Simulation summary

DFT (PBEsol) run on ReWMoO9 (space group P3m1) (remark: doubtful: the cell and its end members may not have kept one structure) finished: formation energy referenced to the P-3m1 phases of W2MoO9 and Re2MoO9 = -3.577 meV/atom
optB88-vdW run on ZrNbN2 (space group P-6m2) (remark: doubtful: it includes the strain energy of another functional's geometry) finished: heat of formation = -1.7 eV atom⁻¹
PW91 run on InGa4AlP6 (space group P1), neutral gallium on the phosphorus site (site 2 of 6), 24-atom cell, from the pure elements (remark: doubtful: it includes the strain energy of another functional's geometry) finished: E_f = 2.7 eV
DFT (r2SCAN) run on Cs3KNa4Se4 (space group P-43m) finished: volume = 38 Å³ per atom
DFT (PBEsol) run on HfTiSi4 (space group Amm2), (010) surface, 3.6 Å film finished: DOS near EF (about ±0.2 eV) = 0.930 states/eV per atom
DFT (PBEsol) run on La4Al3GaO12 (space group R-3) finished: density = 6.756 g/cc, average nearest-neighbor distance ⟨dNN⟩ = 2.016 Å, length of lattice vector a = 5.399 Å, cell length c = 26.24 Å, average distance from Ga to its 6 nearest neighbors = 1.963 Å, average distance from Al to its 6 nearest neighbors = 1.905 Å
DFT (PBEsol) run on In5Al3P2Sb6 (space group Pm), Si substituting for P (next to 3 Al and 1 In), 1 in 4 finished: computed electronic gap between occupied and empty levels = 0.000 eV
DFT-LDA run on ZrS (space group P4/nmm) finished: volume = 17 Å³ per atom [experiment: volume = 19.88 Å³/atom (diffraction)]
DFT (PBEsol) run on MgCr2O4 (space group I41/amd), Sb substituting for Mg, 1 in 4 (remark: doubtful) finished: net spin magnetization integrated over the cell = 0.077 μ_B, max. atomic spin moment ms = 2.806 μ_B
DFT (r2SCAN) run on Al2PAs (space group Cm), zinc replacing aluminum (next to 1 As and 3 P), under -3.6% of biaxial strain in the (11-20) plane ({110} on the underlying cubic axes), 1 in 18 finished: computed largest spacing between adjacent energy levels near the Fermi level = 1.076 eV, computed electronic gap between occupied and empty levels = 0.000 eV
HSEsol run on MgZnO2 (space group R3m), (11-20) surface, 4.9 Å film finished: ionization potential (IP) = 6.7 eV
DFT (PBEsol) run on orthorhombic zirconium ruthenium phosphide, (010) surface, 7.7 Å film finished: average nearest-neighbor distance ⟨dNN⟩ = 2.462 Å, slab thickness d between the centres of the outermost atoms = 5.845 Å, minimum atomic pair distance r_min = 2.288 Å